| Crystal | Symmetry | System | Functional | Remark | Top optical phonon [cm-1] | experiment |
|---|---|---|---|---|---|---|
| Mo₂GaC MAX phase | - | +2% biaxial strain parallel to (0001) | DFT-r2SCAN | without LO-TO splitting | 581 | - |
| rhombohedral YAlSe₃ | R3m | same cell size and shape as BiAlSe₃ | rVV10 | without LO-TO splitting | 304 | - |
| tetragonal MgP | I4/mmm | - | DFT-r2SCAN | without LO-TO splitting | 477 | - |
| orthorhombic SnSi₅ | Imm2 | - | DFT-PBEsol | without LO-TO splitting | 497 | - |
| rhombohedral Li₄AgCl₅ | R3m | +1% uniaxial deformation along [11̄00] | DFT-PBEsol | without LO-TO splitting | 416 | - |
| α-O | C2/m | at 3 GPa | HSE06+D3 | without LO-TO splitting | 1746 | - |
| orthorhombic InVO₄ | Pnc2 | - | DFT-r2SCAN | without LO-TO splitting | 884 | InVO4 (Cmcm): highest zone-centre phonon = 918 cm⁻¹ (Raman) |
| orthorhombic NbRuIrCo | Pmmm | +1.6% biaxial strain parallel to (001) | DFT-r2SCAN | without LO-TO splitting | 196 | - |
| rhombohedral MgCdZn₃S₅ | R3m | +2% uniaxial deformation along [11̄00] | DFT-r2SCAN | without LO-TO splitting | 392 | - |
| tetragonal RbKCa₂P₂ | P4mm | same cell size and shape as RbKCa₂As₂ | DFT-r2SCAN | without LO-TO splitting | 237 | - |
| InGa3AlN5 | R3m | +1.6% biaxial strain in the (0001) plane | DFT-r2SCAN | without LO-TO splitting | 774 | - |
| AcAgOS | P4/nmm | - | DFT-HSE06 | without LO-TO splitting | 453 | - |
| rhombohedral KHI₂ | R3̄m | - | vdW-DF2 | doubtful: it relaxed to a cell whose proportions differ from the given one's by over 8%; without LO-TO splitting | 680 | - |
| InAl3Sb4 | P3m1 | - | DFT-r2SCAN | without LO-TO splitting | 325 | - |
| Ca2Zn3S5 | R3m | - | PET-MAD-S 1.6 (machine-learned potential) | without LO-TO splitting | 375 | - |
| tetragonal ordered Al₀.₅In₀.₅N | P4̄m2 | +3% uniaxial deformation along [100] | PBEsol+D4 | without LO-TO splitting | 634 | - |
| hexagonal LiSrSb | P6̄m2 | - | PBEsol+D3 | without LO-TO splitting | 397 | - |
| orthorhombic TaNb₂VN₄ | Pmm2 | - | PET-OMAD-S (machine-learned potential) | without LO-TO splitting | 610 | - |
| tetragonal CoNiRu₄ | P4/mmm | - | DFT-PBEsol | without LO-TO splitting | 260 | - |
| monoclinic ordered Ge₀.₇₅Si₀.₂₅ | C2/m | - | DFT-r2SCAN | without LO-TO splitting | 401 | - |
| NiGeSb | R-3m | - | DFT-PBEsol | without LO-TO splitting | 242 | - |
| trigonal ordered Sn₁.₅Si₁.₅Pb | P3m1 | - | DFT-HSE06 | without LO-TO splitting | 335 | - |
| IrPTe | P213 | - | DFT-PBEsol | without LO-TO splitting | 379 | - |
| pyrite-type PbO₂ | Pa3̄ | +3% [110]/[001] shear strain | DFT-PBEsol | without LO-TO splitting | 538 | unstrained PbO2 (P42/mnm): highest zone-centre phonon = 653 cm⁻¹ (Raman) |
| tetragonal Ru₂Cu₃ | I4/mmm | - | DFT-HSE06 | without LO-TO splitting | 241 | - |
| rhombohedral SrRuCdH₆ | R3m | - | DFT-HSE06 | without LO-TO splitting | 1885 | - |
| tetragonal Ba₂LaNbO₆ | I4/m | -0.8% uniaxial deformation along [100] | DFT-HSE06 | without LO-TO splitting | 785 | - |
| ZnRh2In | Fm-3m | on the lattice of FeRh2In | DFT-r2SCAN | without LO-TO splitting | 206 | - |
| orthorhombic Sn₃PbSi₂ | Imm2 | +2.4% biaxial strain parallel to (100) | DFT-r2SCAN | without LO-TO splitting | 314 | - |
| triclinic PtSe₆Br₂ | P1̄ | - | rVV10 | without LO-TO splitting | 248 | - |
| orthorhombic CaAg₄P₂ | Cmmm | -1.6% biaxial strain parallel to (001) | DFT-HSE06 | without LO-TO splitting | 435 | - |
| tetragonal Hf₄NiGe | I422 | - | DFT-PBEsol | without LO-TO splitting | 238 | - |